DFT results

orthorhombic Hg₂MgPb₃Te₆ (space group Cmmm), at 2 GPa
functional: r²SCAN
cell volume per atom: 30.2 Å³/atom

orthorhombic Zn₄Au₅Pd (space group Cmmm)
functional: PBEsol
remark: without LO-TO splitting
maximum zone-center phonon frequency (no LO-TO splitting): 187 cm^-1

rhombohedral Mn₆NO (space group R3̄)
functional: SevenNet-l3i5 (machine-learned potential)
remark: not the ground state
cell volume per atom: 11.7 Å³/atom

cubic SnO₂ (space group Fd3̄m), -3.6% uniaxial strain along [110], other dimensions held
functional: BLYP
E_strain: 10.02 meV atom⁻¹
tension-positive uniaxial stress: -5.657 GPa

orthorhombic Zn₂MgS₃ (space group C222)
functional: PBEsol
density: 3.426 g cm⁻³
nearest-neighbor distance averaged over all atoms: 2.346 Å
unit cell dimension a: 5.449 Å
b lattice parameter: 16.36 Å
c: 5.465 Å

trigonal TiHfS₂Se₂ (space group P3̄m1), +1% biaxial strain in the (0001) plane
functional: rev-vdW-DF2
cell volume per atom: 22.0 Å³/atom

triclinic C₇H₅Br₂NO₂ (space group P1̄)
functional: r2SCAN+D3(BJ)
formation energy: -0.20 eV per atom

rhombohedral AuK₂Cs₃P₂ (space group R3̄m)
functional: HSE06
density: 4.342 g cm⁻³
nearest-neighbor distance averaged over all atoms: 3.101 Å
unit cell dimension a: 5.993 Å
c: 27.14 Å
mean first-shell distance at the P site: 2.421 Å

C16Cl8N2 (space group P-1)
functional: LDA
CBM effective mass: 4.06 m_e

rhombohedral B₂AsBi (space group R3m), +2% uniaxial strain along [11-20]
functional: r²SCAN
E_strain: 4.264 meV atom⁻¹
tension-positive uniaxial stress: 3.911 GPa

orthorhombic AlIrCo₃Ti₃ (space group C222₁)
functional: HSE06
cell volume per atom: 13.6 Å³/atom

Pt6CoSi7 (space group P4/mmm)
functional: BEEF-vdW
cell volume per atom: 14.2 Å³/atom

HfNb3In2 (space group P1)
functional: r²SCAN
unit cell dimension a: 5.893 Å
b lattice parameter: 5.898 Å
c: 7.253 Å
density: 9.661 g cm⁻³
nearest-neighbor distance averaged over all atoms: 2.859 Å
smallest first-neighbour distance of hafnium: 2.885 Å

orthorhombic ZnSn₂PbSe₄ (space group Pmm2)
functional: r²SCAN
formation energy: -0.46 eV per atom

TiHf2NbO8 (space group C222)
functional: MACE-MPA-0 (machine-learned potential)
remark: without LO-TO splitting
maximum zone-center phonon frequency (no LO-TO splitting): 691 cm^-1

orthorhombic Cu₃Ni₅ (space group Cmmm)
functional: PBEsol+DMFT
largest local d moment surviving at long times in the paramagnet: 0.305 μB
largest unscreened (instantaneous) d-shell local moment: 1.018 μB
quasi-particle mass in units of the bare band mass: 2.203

cubic Pd₃EuB (space group Pm3̄m)
functional: PBEsol
density: 10.10 g cm⁻³
nearest-neighbor distance averaged over all atoms: 2.326 Å
unit cell dimension a: 4.295 Å
average of the 12 shortest interatomic distances from the Eu site: 3.037 Å
lab value: a = 4.196 Å (diffraction)

tetragonal Cr₄BC (space group I422), +1.6% biaxial strain in the (001) plane
functional: TPSS
DOS near EF (about ±0.2 eV): 0.845 states/eV per atom

monoclinic NiCoIr₆ (space group C2/m), spins parallel
functional: LDA
computed band gap: 0.00 eV

cubic RuCs₂F₆ (space group Fm3̄m)
functional: PBEsol
cell volume per atom: 20.1 Å³/atom

TiAu4 (space group I4/m), +2% biaxial strain in the (001) plane
functional: PBEsol
cell volume per atom: 16.7 Å³/atom

rhombohedral VCoSc₂O₆ (space group R3)
functional: MACE-MPA-0 (machine-learned potential)
min. optical phonon freq. at Γ (imag. as negative): -68.56 cm^-1

filled skutterudite Ru₄LaSb₁₂
functional: PBEsol
cell volume per atom: 23.4 Å³/atom

Ni4ZnGaN2 (space group P-6m2)
functional: PBEsol
DOS near EF (about ±0.2 eV): 0.759 states/eV per atom
G_Hill: 60.87 GPa
modulus of elasticity (Hill average): 163.2 GPa
C11: 225.8 GPa
C12: 111.1 GPa
C13: 156.1 GPa